DFT results

Calculations on VWFe4Al2 in P4/mmm (superlattice with a 1 + 1 repeat) with GGA-PBEsol yield a theoretical band gap of 0.00 eV.

With GGA-PBEsol, we obtain for LiMgAs in P4/nmm a theoretical band gap of 0.00 eV.

Measurements on PdGe (Pnma) find a volume of 15.75 Å³/atom (diffraction). With PET-OMat-S (machine-learned potential), we obtain for MnP-type palladium monogermanide a volume of 16.6 Å³ per atom.

With LDA, we obtain for PdRuNi2Ge2Si2 in Pm (superlattice with a 2 + 2 repeat) a density of states within about 0.4 eV of the Fermi level of 0.271 states/eV per atom.